First-principles data

Sn$_3$S$_2$Se$_4$ (C2/m, #12), 2D sheet, 2-layer / PBE+D3(BJ) / mean distance to the nearest neighbour 2.652 Å / height between the outermost atoms 9.234 Å / mean spacing of the layers 5.976 Å
Mg2Pb (P-3m1), (10-10) surface, 11.7 Å film / PBEsol / work function 3.6 eV
Ti$_3$CN$_2$ (P$\bar{1}$, #2), F-on-N substitution (site 3 of 3), substituted fraction x = 1/12 / PBEsol / density of states within about 0.4 eV of the Fermi level 0.350 states/eV per atom
cubic barium zirconate (Pm$\bar{3}$m, #221), Fe-on-Zr substitution, substituted fraction x = 1/8 / vdW-DF2 / computed widest gap near the Fermi level 0.900 eV / computed gap between filled and empty levels 0.000 eV [experiment: undoped BaZrO3 (perovskite, Pm-3m): band gap 5.0 eV (powder, optical spectroscopy)]
GaAlO$_3$, Hg-on-Ga substitution in a sheet, substituted fraction x = 1/7 / PBEsol / net spin moment of the cell 1 μB / largest spin moment on one atom 0.132 μB
zinc metastannate (ZnSnO$_3$) (C2/m, #12), (100) surface plane, 6.3 Å thick film / MACE-MPA-0 (machine-learned potential) / surface energy 0.6 J/m²
MgCu$_2$TiO$_4$ (C2/m, #12), (010) surface plane, 7.6 Å thick film / PBE / mean distance to the nearest neighbour 1.869 Å / distance between the film's outermost nuclei 6.529 Å / shortest distance between two atoms 1.814 Å
ScHfRu2 (P4/mmm) / PET-OMAD-S (machine-learned potential) (remark: without LO-TO splitting) / highest zone-center phonon frequency 286 cm⁻¹